compound & space group & case & measured & theory & remark & highest phonon wavenumber at q = 0 (without LO–TO splitting) [1/cm] \\
\hline
K$_2$AuAs & #63 & +1% biaxial strain in the (001) plane & - & DFT-PBEsol & without LO-TO splitting & 213 \\
TiSnS$_4$ & #164 & +1.6% biaxial strain in the (0001) plane & - & r²SCAN+rVV10 & without LO-TO splitting & 368 \\
WTeO6 & P4mm & - & - & PET-OMAD-S (machine-learned potential) & without LO-TO splitting & 945 \\
WO3 & P4/nmm & +3% uniaxial strain along [110], other dimensions held & - & PET-MAD-S 1.6 (machine-learned potential) & without LO-TO splitting & 964 \\
Cs$_2$SnBrI$_5$ & #107 & - & - & PET-OMAD-S (machine-learned potential) & without LO-TO splitting & 182 \\
wurtzite AlN & P63mc & - & AlN (F-43m): highest zone-centre phonon 646 cm⁻¹ (film, infrared spectroscopic ellipsometry) & DFT (LDA) & without LO-TO splitting & 731 \\
NiCu & #221 & - & - & PET-OMat-S (machine-learned potential) & without LO-TO splitting & 265 \\
Mg$_2$SSe & #123 & +0.75% uniaxial strain along [110] & - & DFT-r2SCAN & without LO-TO splitting & 263 \\
Ni$_3$HgC & #221 & - & - & PET-OMat-S (machine-learned potential) & without LO-TO splitting & 478 \\
BaMgSe$_2$ & #166 & at 2 GPa & - & PBE+D4 & doubtful; without LO-TO splitting & 334 \\
VSi & #65 & on the lattice of TiSi & - & DFT-PBE & without LO-TO splitting & 323 \\
rutile titanium dioxide & - & +3% biaxial strain in the (100) plane, other dimensions held & unstrained TiO2 (rutile, P42/mnm): highest zone-centre phonon 24.78 THz (B2g mode, Raman scattering) & DFT (LDA) & without LO-TO splitting & 752 \\
Ga$_2$AlN$_3$ & #156 & - & - & DFT-PBE & without LO-TO splitting & 728 \\
MgZn$_5$S$_6$ & #25 & - & - & DFT-PBEsol & without LO-TO splitting & 372 \\
C40 chromium disilicide & - & - & highest zone-centre phonon 456 cm⁻¹ (single crystal, 295 K, circularly polarised Raman) & optB88-vdW & without LO-TO splitting & 452 \\
Na$_2$AuAgZn$_2$ & #187 & - & - & SevenNet-l3i5 (machine-learned potential) & doubtful: it relaxed to a cell whose proportions differ from the given one's by over 8%; without LO-TO splitting & 234 \\
tetradymite-type Sb2SeTe2 & R-3m & -2% biaxial strain in the (0001) plane & unstrained Sb2SeTe2 (rhombohedral tetradymite-type, R-3m): highest zone-centre phonon 168 cm⁻¹ (300 K, polarised micro-Raman) & SevenNet-l3i5+D3(BJ) (machine-learned potential) & without LO-TO splitting & 194 \\
CdZnS2 & P3m1 & -1% biaxial strain in the (0001) plane & - & DFT-PBEsol & without LO-TO splitting & 329 \\
MnBr2 & - & sheet & - & MACE-MPA-0 (machine-learned potential) & without LO-TO splitting & 214 \\
Ba3SrSi8 & Cmmm & - & - & PET-OMAD-S (machine-learned potential) & without LO-TO splitting & 419 \\
B1 vanadium carbide & - & - & - & GFN1-xTB (tight binding) & without LO-TO splitting & 429 \\
SbGa$_4$As$_5$ & #82 & - & - & PET-OMat-S+D3(BJ) (machine-learned potential) & without LO-TO splitting & 249 \\
Mg$_2$ZnO$_3$ & #71 & +4.5% biaxial strain in the (001) plane, other dimensions held & - & DFT-PBEsol & without LO-TO splitting & 447 \\
BaSrRu2O6 & P4/mmm & - & - & SevenNet-0 (machine-learned potential) & without LO-TO splitting & 548 \\
NiAs-type CrSb & P63/mmc & - & - & DFT-PBEsol & without LO-TO splitting & 280 \\
LiC & Immm & +2.4% biaxial strain in the (001) plane, other dimensions held & unstrained LiC (Immm): highest zone-centre phonon 1872 cm⁻¹ (powder, Raman at room temperature) & DFT-PBEsol & without LO-TO splitting & 1869 \\
B1 zirconium nitride & - & +0.75% uniaxial strain along [001] & - & DFT-PBEsol & without LO-TO splitting & 503 \\
lithium gallate & #123 & +1.6% uniaxial strain along [001] & - & DFT (LDA) & without LO-TO splitting & 641 \\
rutile germanium dioxide & #136 & - & highest zone-centre phonon 870 cm⁻¹ (rutile, single crystal, nonpolarized backscattering Raman) & DFT-r2SCAN & without LO-TO splitting & 853 \\
In$_4$BAsSb$_4$ & #166 & - & - & PET-OMAD-S (machine-learned potential) & without LO-TO splitting & 193 \\
In$_3$Al$_4$P$_3$As$_4$ & #160 & - & - & PET-OMat-S (machine-learned potential) & without LO-TO splitting & 430 \\
Ru$_2$Pd$_2$GeSi$_3$ & #6 & - & - & PET-OMat-S (machine-learned potential) & without LO-TO splitting & 377 \\